First-principles data

double perovskite Ba2MnMoO6 (No. 225); r2SCAN+U; crystallographic density D_x 6.28 g/cm^3; energy relative to the most stable decomposition products -37 meV atom⁻¹
BaTi5O11 (No. 14); r2SCAN+rVV10; volume per atom 11.7 Å³ per atom; vs observed: volume 11.77 Å³/atom (diffraction)
delafossite AgGaO2 (No. 166); DFT-HSE06; theoretical band gap 2.03 eV; vs observed: band gap 2.4 eV (α)
TbPdSb2 (No. 129), H_i center; DFT-r2SCAN (remark: 4f moments left out); interstitial hydrogen binding energy -0.64 eV; V(host + one H atom) − V(host) 3.0 Å³; Δμ_tot of the cell upon incorporation of a single H atom 0.00 μ_B